formula & space group & case & method & result & measured \\
\hline
Al2TaNbO8 & Cm & -1% equibiaxial strain in (001) & PBE & longest center-to-vertex distance in the Al coordination polyhedron 1.946 Å; strain along the (001) plane normal 1.284 % & - \\
cubic perovskite PbSnO3 & - & - & GW (G0W0 from PBE) & calculated E_g^dir 3.888 eV & PbSnO3 (Fd-3m): band gap = 2.8 eV (powder, UV-vis diffuse reflectance) \\